Computed values

formula	space group	case	functional	remark	calculated Eg [eV]	expt.
CdMgSe2	R3m	-	DD-r2SCANH	-	2.77	-
CuAgGeS2Te	Cm	+1.5% biaxial strain in the (010) plane	PBEsol	doubtful: the gap is so narrow that the bands may be crossed or inverted	0.08	-
cadmium cyanamide (CdCN2)	R-3m	(11-20)-plane biaxial strain: +0.8%	HSE06	-	3.57	-
VTeCl	C2/m	-	TM	-	0.00	-
VYN2	P6_3/mmc	-	PBEsol	-	0.00	-
GaBNSb	Cm	-	r2SCAN	-	0.00	-
Hg3Mg3Se2S4	Cm	fixed Cd3Hg3Se2S4 cell	PBEsol	-	0.76	-
Ir3BaB2	P6/mmm	-	SG4	-	0.00	-
tellurium (Te)	P3_121	pressure: 0.5 GPa	LDA	-	0.00	Te (P3121) at ambient pressure: band gap = 0.33 eV
Mg3Zn4S5Se2	R3m	-	HSE06	-	2.99	-
ruthenium diselenide (RuSe2)	Pnnm	-	HSE03	-	1.39	RuSe2 (Pa-3): band gap = 0.76 eV (single crystal, optical absorption)
LiSrAs	P-6m2	on the lattice of LiSrP	r2SCAN	-	0.99	-
Al3NiW2	R-3m	-1.5% axial strain in the [0001] direction	HSE06	-	0.00	-
Ge6MoWCo4	I4/mmm	-	MS2	-	0.00	-
Ba4P2O	Cmce	(001)-plane biaxial strain: -0.5%	optB88-vdW	-	1.25	-
Al2MgTe4	I-4	-	LAK	-	2.75	-
copper (Cu)	-	shear strain of +5.4% between the [001] and [110] directions	PBEsol	-	0.00	unstrained Cu (Fm-3m): band gap = 0 eV (a metal, no gap)
Ag3SbO4	P-43n	-	HISS	doubtful	1.58	-
Mo3WSe4Te4	P3m1	-	revPBE0+SOC	-	1.14	-
Al9Pt2Sr	P6/mmm	fixed SrCo2Al9 cell	HSE06	-	0.00	-
Al5P2Sb3	C2	-	HSE12s+SOC	-	1.59	-
Zr2CuB2	Cmmm	-	PBEsol	-	0.00	-
SiSn	Imm2	-	r2SCAN	doubtful: the gap is so narrow that the bands may be crossed or inverted	0.12	-
FeTiTe	F-43m	-	HSE06	-	2.05	-